Calculated properties

r2SCAN meta-GGA gives PtCo3Ge2 [P4mm] a near-Fermi-level density of states (DOS, window half-width ≈ 0.4 eV) of 0.679 states/eV per atom, a spin polarization P close to the Fermi level of -61.04 % and a maximum atom-resolved spin moment of 1.819 Bohr magnetons.
r2SCAN meta-GGA gives ordered BeS0.5Se0.5 [I-42d] a θ_D from elastic constants of 563.0 K.
DFT-LDA predicts that ZnIn2GeN4 [I-42m] has a theoretical energy band gap of 0.47 eV.
r2SCAN meta-GGA predicts that Cs3RbAu2P2 [Pm] (+1.5% biaxial strain in the (001) plane) (remark: doubtful) has an average ε_∞ of 6.152 and a direction-averaged n(0) of 2.480.
HSE06 hybrid DFT predicts that InGa5P6 [P31m] (on the lattice of InGa5As6) has a theoretical energy band gap of 1.51 eV.
PET-OMAD-S (machine-learned potential) predicts that 4H-ZnS [P63mc] (+1.6% uniaxial strain along [0001]) has a total energy per atom referenced to zero strain of 1.854 meV/atom and a stress along the uniaxial loading direction (positive for tension) of 1.946 GPa.
r2SCAN meta-GGA gives FrNiH [Cmcm] a density of 6.413 g cm⁻³, an average distance from each atom to its closest neighbor of 2.127 angstrom, a unit-cell edge length a of 6.260 angstrom, a unit-cell parameter b of 9.884 angstrom, a lattice parameter c of 4.733 angstrom and a mean distance d_avg of the 2 nearest atoms from the Ni site of 1.590 angstrom.
DFT (PBEsol) gives Rb2YSbTe4 [P2/m] (on the lattice of K2YSbTe4) (remark: without LO-TO splitting) a highest optical phonon frequency at Γ of 175 cm-1.
r²SCAN+D4 predicts that SrCu2O2 [I4_1/amd] (+1.6% uniaxial strain along [110]) (remark: doubtful: the differences between the cells may be largely numerical noise or rounding) has an average ε_∞ of 5.585.
PET-OMAD-S (machine-learned potential) predicts that Mg4STe3 [Cm] (+2% biaxial strain in the (001) plane) has a total energy per atom referenced to zero strain of 3.500 meV/atom and a mean biaxial stress (tension positive) of 0.913 GPa.
PET-OMAD-S (machine-learned potential) gives Sr2Sn4Sb3As [Cm] a Voigt–Reuss–Hill shear modulus of 25.54 GPa, a Hill-averaged Young's modulus of 62.92 GPa, a max. Γ phonon freq. (computed cell) of 159.0 cm-1, a ΔH_mix relative to SrSn2Sb2 (R-3m) and SrSn2As2 (R-3m) of 7.630 meV/atom, a polycrystalline Poisson's ratio ν (Hill average) of 0.232 and an aggregate compressional wave velocity V_P of 3.502 km/s.
rVV10 gives MgSn3O4 [Amm2] a bulk modulus of 34 GPa.
DFT (PBEsol) gives Ta3Co [P4/mmm] a near-Fermi-level density of states (DOS, window half-width ≈ 0.2 eV) of 0.900 states/eV per atom, an average v_F of 3.901 10⁵ m/s, a Voigt–Reuss–Hill shear modulus of 59.41 GPa, a Hill-averaged Young's modulus of 163.7 GPa, a C11 of 293.5 GPa and a C12 of 218.7 GPa.
HSE06 hybrid DFT gives Ta2TiN3 [P6_3/mmc] a near-Fermi-level density of states (DOS, window half-width ≈ 0.4 eV) of 0.340 states/eV per atom.
DFT-LDA gives Ti2Ni [I4/mmm] a lowest zone-centre optic mode frequency (negative when imaginary) of 180.3 cm-1.
AK13 predicts that Ca2SnGeSe4 [P2/m] has an average ε_∞ of 8.277 and a direction-averaged n(0) of 2.877.
DFT (PBEsol) gives Ba3SnO [Pm-3m] (on the lattice of Sr3SnO) a near-Fermi-level density of states (DOS, window half-width ≈ 0.2 eV) of 0.227 states/eV per atom.
HISS predicts that CaTiPt2Sn [I-4m2] has a theoretical energy band gap of 0.00 eV.
optB86b-vdW predicts that Ta4Pt3 [P6/mmm] has a mean atomic volume of 16.8 Å^3/atom.
PET-MAD-S 1.6 (machine-learned potential) predicts that Zr2Sn [I4/mcm] has a bulk modulus of 100 GPa.
SCAN+rVV10 gives Ti6RuAlC4 [P-6m2] (remark: doubtful: it includes the strain energy of another functional's geometry) an E_f of -0.88 eV atom⁻¹.
r²SCAN0+SOC predicts that PbB2SnO6 [R-3] (+2% uniaxial strain along [0001]) has a theoretical direct band gap of 6.289 eV.
r²SCAN-L predicts that YPd2ZnGa2 [P-3m1] has a mean atomic volume of 17.7 Å^3/atom.
r²SCAN0 gives Cu2InGaTe4 [I-42m] a theoretical energy band gap of 1.59 eV. When Cu2InGaTe4 (alloy, I-42d) is measured, the band gap is 1.27 eV (film, optical absorption).